## Pr2Te4O11 (C2/c)
MS2 results
lattice constant a: 12.664 Å
lattice constant b: 5.260 Å
lattice constant c: 16.407 Å
cell angle β: 105.11 degrees

## RbBa2P5O15 (Pc)
PBE+D3 results
lattice constant a: 8.732 Å
lattice constant b: 7.343 Å
lattice constant c: 13.934 Å
cell angle β: 128.46 degrees

## Sr3Cu2Sc2O5S2 (I4/mmm)
optB86b-vdW results
lattice constant a: 4.070 Å
lattice constant c: 25.735 Å
experimental value: a = 4.076, c = 25.985 Å (diffraction)

## Lu5Ge3 (P6_3/mcm)
r2SCAN meta-GGA results
lattice constant a: 8.242 Å
lattice constant c: 6.189 Å
experimental value: a = 8.24, c = 6.17 Å (hexagonal)

## CsInTe2 (C2/c)
DFT (PBEsol) results
lattice constant a: 12.346 Å
lattice constant b: 12.347 Å
lattice constant c: 18.066 Å
cell angle β: 101.09 degrees

## O'3-NaNiO2
PBE+D3 results
lattice constant a: 5.392 Å
lattice constant b: 2.842 Å
lattice constant c: 5.535 Å
cell angle β: 111.02 degrees
experimental value: a = 5.319, b = 2.845, c = 5.583 Å (Rietveld refinement of powder X-ray and neutron diffraction, on the paper's own axes)

## fluorite-type LuH2 (Fm-3m)
PBE+D3 results
lattice constant a: 4.964 Å
experimental value: a = 5.036 Å (face-centred cubic (fluorite type), powder, X-ray diffraction refinement)

## perovskite BaZrS3
SCAN results
lattice constant a: 7.133 Å
lattice constant b: 10.024 Å
lattice constant c: 7.018 Å
experimental value: a = 7.06, b = 9.981, c = 7.025 Å (on the paper's own axes)